compound & symmetry & method & result & observed \\
\hline
TmAu2 & No. 139 & r²SCAN+rVV10 & lattice constant a 3.645 Å; c lattice constant 8.877 Å & a = 3.648, c = 8.9 Å (MoSi2 type) \\
Yb & Fm-3m & PBE+D3 & lattice constant a 5.091 Å & a = 5.46 Å (fcc, 298 K) \\
SrGa2O4 & P21/c & RPBE & lattice constant a 8.613 Å; lattice parameter b 9.230 Å; c lattice constant 10.941 Å; lattice angle β 94.14 degrees & - \\
CuSO4 & No. 62 & optB88-vdW & lattice constant a 8.464 Å; lattice parameter b 6.683 Å; c lattice constant 4.901 Å & a = 8.409, b = 6.709, c = 4.833 Å (crystal structure refinement, on the paper's own axes) \\
c-In2O3 & - & DFT-r2SCAN & lattice constant a 10.158 Å & a = 10.117 Å (cubic bixbyite, single crystal, flux-grown) \\
hexagonal Na3Sb & No. 194 & DFT-HSE06 & lattice constant a 5.330 Å; c lattice constant 9.480 Å & a = 5.366 Å (Na3As type) \\
alpha-NbO2 & - & HSEsol & lattice constant a 13.620 Å; c lattice constant 5.905 Å & a = 13.71, c = 5.985 Å (diffraction) \\
InTe-II & - & revTPSS & lattice constant a 6.181 Å & a = 6.154 Å (NaCl type, metastable, retained from high pressure, X-ray powder diffraction) \\
HgF & I4/mmm & MS2 & lattice constant a 3.680 Å; c lattice constant 10.923 Å & a = 3.67, c = 10.9 Å (D3_1 type) \\
chalcopyrite CuAlTe2 & - & revPBE & lattice constant a 6.145 Å; c lattice constant 12.193 Å & a = 5.976, c = 11.8 Å (chalcopyrite, 298 K) \\
RbSc(SeO3)2 & No. 186 & vdW-DF2 & lattice constant a 5.760 Å; c lattice constant 12.260 Å & a = 5.593, c = 12.233 Å (298 K, diffraction) \\
Fe2Ge3 & No. 116 & DFT-PBE & lattice constant a 5.540 Å; c lattice constant 8.983 Å & a = 5.585, c = 8.94 Å \\